Task: estimate the PBE result for the point defect V_Ag⁰ in 3R-InAgO2 (28-atom simulation cell).
Answer: calculated largest eigenvalue gap in the neighborhood of the Fermi level 0.571 eV and calculated highest occupied to lowest unoccupied eigenvalue gap 0.000 eV
In the lab, undoped InAgO2 (α, delafossite, R-3m) shows a band gap of 1.9 eV.

Q: What does HSE06@PBE give for Zr substituting for Hf in HfNF in F-43m (1 in 16)?
A: The calculated largest eigenvalue gap in the neighborhood of the Fermi level is 5.416 eV and the calculated highest occupied to lowest unoccupied eigenvalue gap is 5.416 eV.

Q: What does PBEsol give for the MnCaO3 (100) surface in No. 62 (10.6 Å thick film) (remark: not the ground state)?
A: The magnetic moment is 0.60 μ_B/atom.

Task: estimate the PBEsol result for NbHfN2 in No. 156 (remark: doubtful: the average over energy may be far from the value at the Fermi level itself, and can even change the other way).
Answer: DOS within ~0.4 eV of EF 0.346 states/eV per atom

Task: estimate the HSE06@PBE result for the (110) surface of RbKCl2 in P4/mmm (9.8 Å film).
Answer: calculated min. direct gap 5.984 eV

Task: estimate the PBE+D3(BJ) result for a film with its surfaces parallel to the (001) planes of Al4Cu (around 12 Å thick, {311} surface in the parent cubic setting, substitutional In on the outermost Al sites).
Answer: DOS within ~0.2 eV of EF 0.447 states/eV per atom

Q: What does PBE give for the point defect Ge_i⁰ in Ge7Si3 in No. 8 (30-atom simulation cell)?
A: The calculated highest occupied to lowest unoccupied eigenvalue gap is 0.044 eV.

Q: What does PBE give for the (11-20) surface of TaCu in R-3m (5.6 Å film)?
A: The work function is 3.67 eV.

Task: estimate the HSE06 result for the CuPt-ordered AlGaAs2 (11-20) surface (6.1 Å thick film).
Answer: EA 4.69 eV

Q: What does PBE give for the point defect O_i⁰ in GaInCu2O4 in No. 187 (supercell size: 48 atoms, reference: pure elements)?
A: The defect formation energy is 0.15 eV.

Task: estimate the PBEsol result for the monoclinic ZrO2 (010) surface (10.4 Å thick film).
Answer: EA 1.54 eV
When ZrO2 (phase not stated) is measured, the electron affinity is 2.4 eV.

Task: estimate the SevenNet-0 (machine-learned potential) result for the CrPdSb2 (10-10) surface in No. 164 (14.1 Å thick film).
Answer: specific surface energy 0.58 J m-2

Task: estimate the PBEsol result for beta-cristobalite SiO2 in No. 122.
Answer: mean atomic volume 15.3 Å3/atom
In the lab, SiO2 (P3221) shows a volume of 12.56 Å³/atom (diffraction).

Task: estimate the r²SCAN result for the point defect Au_Ir in Co3IrSi4 in No. 146 (sublattice concentration 1/4).
Answer: ΔE_sub 3.02 eV

Task: estimate the HSE06@PBE result for the AlGa3InAs5 (010) surface in No. 8 (8.3 Å thick film).
Answer: calculated min. direct gap 1.702 eV

Task: estimate the PBEsol result for Pb2SSe in R-3m.
Answer: ΔEf -0.55 eV per atom

Task: estimate the PBE result for the BiNaS2 (100) surface in No. 43 (6.1 Å thick film).
Answer: EA 3.98 eV

Q: What does PBEsol give for a neutral Ni vacancy (site 1 of 2) in Ti2CoNi3Si6 in Amm2 (24-atom cell) (remark: doubtful: the average over energy may be far from the value at the Fermi level itself, and can even change the other way)?
A: The DOS within ~0.4 eV of EF is 0.396 states/eV per atom.

Q: What does PBE give for Al substituting for Ge in GeSi5 in P-3m1 (1 in 8)?
A: The ΔE_sub is 0.73 eV.

Q: What does HSE06@PBE give for the (11-20) surface of ferroelectric LiNbO3 in R3c (5.1 Å film)?
A: The calculated band gap is 5.51 eV.
When bulk LiNbO3 (R3c) is measured, the optical gap is 3.8 eV (optical absorption).

Q: What does PBE give for PtMo3Te5Se3 in Pm (remark: doubtful: it includes the strain energy of another functional's geometry)?
A: The ΔEf is -0.26 eV per atom.

Q: What does PBE give for GaAlSc8N10 in No. 166 (remark: doubtful: the cell and its end members may not have kept one structure)?
A: The energy of mixing ΔE_mix (reference states: Sc4GaN5 and Sc4AlN5, both in space group R-3m) is 0.806 meV/atom.

Q: What does rev-vdW-DF2 give for the (100) surface of Sc3In2N5 in C2/m (18.6 Å film) (remark: doubtful: it includes the strain energy of another functional's geometry)?
A: The specific surface energy is 3.10 J m-2.

Q: What does SCAN give for a nanosheet of SnO in No. 31 (3 monolayers)?
A: The EA is 3.19 eV.
When SnO (P4/nmm) is measured, the electron affinity is 3.8 eV (printed film about 4 nm thick, UPS).

Q: What does PBE+D3(BJ) give for the point defect V_Se⁰ (site 5 of 7) in Mo2W2Se7Te in No. 156 (36-atom simulation cell)?
A: The average outward movement of the atoms coordinating the defect site is -0.075 Å and the largest displacement magnitude among host-lattice atoms is 0.083 Å.

Q: What does optB88-vdW give for the (110) surface of InN in F-43m (8.8 Å film)?
A: The valence band maximum below the vacuum level is 5.33 eV.

Q: What does LDA give for the B33 NiZr (010) surface in No. 63 (14.8 Å thick film)?
A: The work function is 3.84 eV.

Q: What does SCC-DFTB (tight binding) give for Ag in R-3m?
A: The DOS within ~0.2 eV of EF is 0.350 states/eV per atom and the mean Fermi velocity ⟨vF⟩ is 10.95 10⁵ m/s.

Task: estimate the r²SCAN result for the β-NaFeO2-type GaLiS2 (100) surface (16.4 Å thick film) (remark: doubtful: it includes the strain energy of another functional's geometry).
Answer: specific surface energy 0.58 J m-2

Q: What does PBE give for the point defect Bi_Pb in Sn2PbAu2Mg in No. 160 (sublattice concentration 1/4)?
A: The DOS within ~0.4 eV of EF is 0.378 states/eV per atom.

Task: estimate the PBEsol result for trigonal ZrLi2F6.
Answer: mean atomic volume 11.0 Å3/atom
Measurements on it find a volume of 11.12 Å³/atom (diffraction).

Task: estimate the MACE-MPA-0 (machine-learned potential) result for the point defect V_O⁰ (site 4 of 6) in ZnSiO3 in No. 8 (supercell size: 40 atoms, reference: pure elements) (remark: doubtful: the cells may differ in a second way, such as a distortion that only some of them made, so their differences needn't come from the stated change).
Answer: defect formation energy 5.74 eV